First-principles data

Calculations on CaYNiGa3 in I-4m2 (pH: 7) with a Pourbaix diagram (r2SCAN, with tabulated energies of ions and oxides) yield a ΔG_pbx (pH 7, 1.23 V) of 5.30 eV/atom, a fraction of atoms, not counting oxygen and hydrogen, that pass into solution or the gas phase at pH 7 and a potential of 1.23 V of 33 % and a volume ratio of oxygen-containing solid products to the parent phase at pH 7 and 1.23 V of 0.8.

With a Pourbaix diagram (r2SCAN, with tabulated energies of ions and oxides), we obtain for tetragonal Ga2Pd2Ca in I4/mmm (pH: 7) a ΔG_pbx (pH 7, 1.23 V) of 3.23 eV/atom, a fraction of atoms, not counting oxygen and hydrogen, that pass into solution or the gas phase at pH 7 and a potential of 1.23 V of 20 % and a volume ratio of oxygen-containing solid products to the parent phase at pH 7 and 1.23 V of 1.1.

With a Pourbaix diagram (r2SCAN, with tabulated energies of ions and oxides), we obtain for Cu17AlP9 in I-4m2 (pH: 7) a ΔG_pbx (pH 7, 1.23 V) of 3.93 eV/atom, a fraction of atoms, not counting oxygen and hydrogen, that pass into solution or the gas phase at pH 7 and a potential of 1.23 V of 31 % and a volume ratio of oxygen-containing solid products to the parent phase at pH 7 and 1.23 V of 1.2.

Calculations on trigonal Y3SrSi8CN13 in P3 (pH: 7) with a Pourbaix diagram (r2SCAN, with tabulated energies of ions and oxides) yield a ΔG_pbx (pH 7, 1.23 V) of 3.50 eV/atom, a fraction of atoms, not counting oxygen and hydrogen, that pass into solution or the gas phase at pH 7 and a potential of 1.23 V of 88 % and a volume ratio of oxygen-containing solid products to the parent phase at pH 7 and 1.23 V of 0.5.

Calculations on rhombohedral Au4Ti4N3 in R-3m (pH: 7) with a Pourbaix diagram (r2SCAN, with tabulated energies of ions and oxides) yield a ΔG_pbx (pH 7, 1.23 V) of 2.63 eV/atom, a fraction of atoms, not counting oxygen and hydrogen, that pass into solution or the gas phase at pH 7 and a potential of 1.23 V of 27 % and a volume ratio of oxygen-containing solid products to the parent phase at pH 7 and 1.23 V of 0.9.

With a Pourbaix diagram (r2SCAN+rVV10, with tabulated energies of ions and oxides), we obtain for rhombohedral TcHg8Mg7Se8S8 in R3m (pH: 7) a ΔG_pbx (pH 7, 1.23 V) of 3.54 eV/atom, a fraction of atoms, not counting oxygen and hydrogen, that pass into solution or the gas phase at pH 7 and a potential of 1.23 V of 100 % and a volume ratio of oxygen-containing solid products to the parent phase at pH 7 and 1.23 V of 0.0.

Calculations on BiRhTi4Sn14O40 in P-1 (pH: 7) with a Pourbaix diagram (r2SCAN, with tabulated energies of ions and oxides) yield a ΔG_pbx (pH 7, 1.23 V) of 0.04 eV/atom, a fraction of atoms, not counting oxygen and hydrogen, that pass into solution or the gas phase at pH 7 and a potential of 1.23 V of 0.00 % and a volume ratio of oxygen-containing solid products to the parent phase at pH 7 and 1.23 V of 1.0.